KCdYF6 (P312) / DFT (r2SCAN) / mass density 3.573 g/cm^3 / mean nearest-neighbour (NN) spacing 2.244 Å / cell parameter a 5.995 Å / cell parameter along the c axis 5.293 Å / ⟨dNN⟩ (K site, 6-fold coordination) 2.682 Å
LaNi3ZnAl (P2/m) / OFR2 / electronic DOS in a window of about ±0.2 eV centered on the Fermi energy 0.743 states/eV per atom
Na3Ba3AsSb2 (P-62m) / DFT (r2SCAN) (remark: without LO-TO splitting) / highest optical phonon frequency at Γ 175 1/cm
TiTeHI (No. 160) / DFT (LDA) / elastic stiffness constant C13 11.49 GPa / elastic stiffness constant C33 41.35 GPa / elastic stiffness constant C44 10.75 GPa / Hill-averaged Poisson ratio 0.248
Ti₃HfSi₂C₆ (No. 156) / PET-MAD-S 1.6+D3(BJ) (machine-learned potential) / E_f -0.3 eV atom⁻¹
ZnMg₄O₅ (No. 87), under biaxial strain of +1% in the (100) plane / DFT (PBEsol) / total energy per atom referenced to zero strain 1.693 meV atom⁻¹ / mean in-plane stress σ∥ (positive = tensile) 3.093 GPa
CdZn2S2Se (C222) / hybrid DFT (HSE06) / calculated minimum direct band gap 1.843 eV
Pb₂CuP₃ (No. 44) / AM05 / E_f 0.2 eV atom⁻¹
ZnCdMg₂Te₄ (No. 25), [010]–[100] shear strain: +3.38% / hybrid DFT (HSE06) / calculated minimum direct band gap 2.335 eV
Sc₇ZrAs₄ (No. 121) / SOGGA / electronic DOS in a window of about ±0.4 eV centered on the Fermi energy 0.768 states/eV per atom
PtIrScMg (No. 216) / r2SCAN+rVV10 / atomic volume 16 Å³/atom
WSiC₂ (No. 26) / hybrid DFT (HSE06) (remark: doubtful: it includes the strain energy of another functional's geometry) / E_f 0.4 eV atom⁻¹
AlSb (No. 136), -0.5% [110] uniaxial strain / DFT (r2SCAN) (remark: without LO-TO splitting) / highest optical phonon frequency at Γ 334 1/cm [measured: unstrained AlSb (F-43m): highest zone-centre phonon = 319 cm⁻¹ (infrared reststrahlen reflectivity)]
Sc2In2AlN5 (R3m) / r2SCAN+D3(BJ) / total (electronic + ionic) dielectric constant 35
BeGaAlSe4 (I-4) / DFT (LDA) / directionally averaged hole effective mass (harmonic mean) 0.376 m0
Al₅AsSb₄ (No. 160), at a pressure of 3 GPa / hybrid DFT (HSE06) / atomic volume 27 Å³/atom
CaFe2O4-type Sc₂SrO₄ / hybrid DFT (HSE06) (remark: without LO-TO splitting) / highest optical phonon frequency at Γ 654 1/cm
GaZrSc₂N (No. 123) / SCAN+rVV10 / E_f -1.2 eV atom⁻¹
BaSrPd2P2 (P-3m1) / PET-OMat-S (machine-learned potential) / E_f -1.0 eV atom⁻¹
Br₂ICl (No. 12) / r2SCAN+D3(BJ) / directionally averaged hole effective mass (harmonic mean) 1.317 m0 / GH 5.19 GPa / Hill Young's modulus EH 13.42 GPa / frequency of the highest optical mode at Γ in the computed cell 261.5 1/cm / mixing energy relative to BrCl and BrI in the Cmcm structure -19.00 meV atom⁻¹ / Hill-averaged Poisson ratio 0.293
Al₂CaSe₄ (No. 97) / r2SCAN+D3(BJ)-ATM / lowest zone-center optical phonon frequency (negative if imaginary) 62.11 1/cm / average high-frequency dielectric constant 5.430 / orientationally averaged refractive index in the long-wavelength limit 2.330 / birefringence (ne − no) 0.166
HfCuIn (Immm) / DFT (r2SCAN) / mass density 10.80 g/cm^3 / mean nearest-neighbour (NN) spacing 2.653 Å / cell parameter a 4.390 Å / lattice constant b 6.165 Å / cell parameter along the c axis 8.109 Å / ⟨dNN⟩ (In site, 11-fold coordination) 2.960 Å
Ti₃NbSb₂P₂ (No. 156), +3% [0001] uniaxial strain / PET-OMat-S (machine-learned potential) / lowest zone-center optical phonon frequency (negative if imaginary) 88.37 1/cm
ZrAlSiN (No. 186) / SCAN+rVV10 / atomic volume 13 Å³/atom